[HSE06@PBE] Cs₂Pb₂Cl₃Br₃ (P-4m2): calculated min. direct gap = 2.194 eV [experiment: CsPbBr1.5Cl1.5 (alloy, Pnma): band gap = 2.72 eV]
[TASK] Na₂O (Fm-3m): calculated min. direct gap = 4.342 eV
[DFT-LDA] beta-NaFeO2-type MgSiN₂: calculated min. direct gap = 4.662 eV [experiment: MgSiN2 (Pna21): smallest direct gap = 6.35 eV (film, optical transmittance)]
[HSE06 hybrid DFT] HgCd₂S₂Se (P3m1): calculated min. direct gap = 1.173 eV
[GFN1-xTB (tight binding)] W₄S₅Se₃ (Cm): calculated min. direct gap = 1.835 eV
[PBE0@PBE] Pb₂LaNbO₆ (Pmm2): calculated min. direct gap = 3.772 eV
[r2SCAN meta-GGA] GaAl5P6 (P3m1): calculated min. direct gap = 2.624 eV
[HSE06 hybrid DFT] Sr₂ZrTiO₆ (P4/mmm): calculated min. direct gap = 3.928 eV